First-principles data

revPBE run on PtZrSi2 [Pmma, orthorhombic], in the TiPtSi2 lattice finished: computed band gap = 0.0 eV
SCAN run on fluorite TiO2 [Fm-3m, cubic] finished: computed band gap = 1.6 eV [lab value: TiO2 (tetragonal): band gap = 3.05 eV]
GGA-PBEsol run on ordered Ge0.5Si2.5N4 [Pm, monoclinic], +1.2% (010) biaxial strain finished: computed band gap = 3.8 eV
HSE06@PBE run on PbBa2As2 [Cmc2_1, orthorhombic] finished: computed band gap = 0.4 eV
r²SCAN run on rock-salt AgCl [Fm-3m, cubic] finished: computed band gap = 1.4 eV [lab value: band gap = 3.33 eV]
optB88-vdW run on wurtzite ZnSe [P63mc], -1% biaxial strain in the (0001) plane finished: computed band gap = 1.2 eV [lab value: unstrained ZnSe (wurtzite, P63mc): band gap = 2.8 eV]
GGA-PBE run on NbCuO3 [R-3c, rhombohedral] finished: computed band gap = 0.3 eV [lab value: NbCuO3 (phase not stated): band gap = 2.0 eV (approximate)]
HSE06@PBE run on ordered In1.5Al0.5O3 [R3, rhombohedral], +1.6% (0001) biaxial strain finished: computed band gap = 2.9 eV
GGA-PBEsol run on Nb2PbBaO6 [I4/mmm, tetragonal] finished: computed band gap = 0.0 eV
PBE+D3(BJ) run on In4TeSe2S [R3m, rhombohedral], -1.5% (0001) biaxial strain finished: computed band gap = 0.3 eV
GGA-PBE run on Mo2HfTiO8 [Immm], on the lattice of Zr2HfTiO8 finished: computed band gap = 0.0 eV
GGA-PBE run on MgLiAg4La2 [P4/mmm, tetragonal] finished: computed band gap = 0.0 eV
HSE06@PBE run on GaIn3Se3S [P3m1, trigonal] finished: computed band gap = 1.1 eV
HSE run on TaNbW2S4Se4 [P-6m2] finished: computed band gap = 0.0 eV
PBE0@PBE run on K3B2Nb3O12 [P31m, trigonal], +0.8% (0001) biaxial strain finished: computed band gap = 4.9 eV
PW91 run on WNbS4, sheet finished: computed band gap = 0.0 eV
HSE run on wurtzite GaAs finished: computed band gap = 0.7 eV [lab value: GaAs (cubic, F-43m): band gap = 1.35 eV]
r²SCAN run on In [I-43d, cubic], -1% (001) biaxial strain finished: computed band gap = 0.0 eV [lab value: unstrained In (I4/mmm): band gap = 0 eV (a metal, no gap)]
GGA-PBE run on TaGe [I41md] finished: computed band gap = 0.0 eV
GGA-PBE run on Ta2O5 [Pmmn, orthorhombic] finished: computed band gap = 2.1 eV [lab value: Ta2O5 (phase not stated): band gap = 4.2 eV (300 K)]
B3PW91 run on Cd4SSeTe2 [Pm] finished: computed band gap = 1.1 eV
GGA-PBEsol run on ordered Zr0.5Ti0.5Se2 [P-4m2, tetragonal], pressurized to 0.5 GPa finished: computed band gap = 0.0 eV
HSE06@PBE run on GaInBP3 [Cm, monoclinic] finished: computed band gap = 0.9 eV
HSE run on ZnCuMg2O4 [Amm2, orthorhombic] finished: computed band gap = 0.0 eV